Computed values

r2SCAN+rVV10 gives Nb₃TaTe₈ (space group P6̄m2) a ρ of 7.45 g/cm^3, an energy relative to the most stable decomposition products of 11 meV atom⁻¹, a cohesive energy of 4.57 eV atom⁻¹ and a total density of states (TDOS) at EF of 0.45 per eV per atom.

r2SCAN+rVV10 gives the Ti₂ZrGe(120) surface (space group P4₂/n) a workfunction of 3.56 eV.

r2SCAN predicts that the (11-21) surface of ScIr3B2 (space group P6/mmm) has a surface energy σ of 1.97 J m-2.

PBEsol gives VTiC₂ (space group R3̄m) a surface energy weighted by Wulff facet area fractions of 1.65 J m-2, a relative area of the most exposed facet family in the Wulff construction of 100 %, a flatness of the equilibrium crystal shape of 1, an elongation of the equilibrium crystal shape of 1, a sphericity of the equilibrium crystal shape of 0.81 and an energy of formation for a particle 5 nanometres in size of -0.588 eV atom⁻¹.

a hybrid's calculation of manganese's light (HSE06 ΔSCF on r2SCAN+U's structure, scaled to measurement) gives MgTlCl₃ (space group Pnma) a Mn²⁺ photoluminescence (PL) energy of 2.114 eV.

r2SCANh predicts that orthorhombic Bi₂SiO₅ (space group Cmc2₁) has a V/N of 13.9 A^3/atom.

an optimally tuned hybrid (PBE-based, with a spin-orbit correction) gives Mg2SeS (space group P-4m2) an offset of the lowest direct gap above the band gap, calculated with the optimally tuned hybrid of 0.00 eV.

LDA gives the (001) surface of Ca2InN (space group Cmcm) a surface energy σ of 0.77 J m-2.

HSE06 gives WMnMg₂O₆ (space group R3) a calculated E_gap of 3.37 eV.

PBEsol ΔSCF, scaled to measurement gives ZnSrBaS₃ (space group Pnma) an estimated energy of the first Ce³⁺ 4f–5d absorption band of 3.09 eV.

PBEsol predicts that AlRh₅Ti₂ (space group Pbam) has a bulk elastic modulus of 235 GPa.

r2SCAN+rVV10 gives the Sn₂CaI₆(0001) surface (space group R3̄m) an electron affinity χ from a semilocal functional of 3.68 eV and a semi-local DFT ionization potential (IP) of 5.87 eV.

a calculation of effective masses (r2SCAN on HSE06's structure, without spin-orbit coupling) predicts that BaRbPS₄ (space group Pnma) has a separation ΔE between the top valence band and the next lower band at the hole band edge of 0.06 eV.

r2SCAN predicts that HfCuTlSe₃ (space group Cmcm) has a ρ of 7.91 g/cm^3, an energy relative to the most stable decomposition products of -12 meV atom⁻¹ and a cohesive energy of 4.32 eV atom⁻¹.

r2SCAN gives Ti3ON (space group Imm2) a ρ of 5.15 g/cm^3, an energy relative to the most stable decomposition products of 56 meV atom⁻¹, a cohesive energy of 6.28 eV atom⁻¹ and a total density of states (TDOS) at EF of 0.68 per eV per atom.

r2SCAN predicts that the AlAuZr(101̄3) surface (space group P6₃mc) has a surface energy σ of 1.76 J m-2.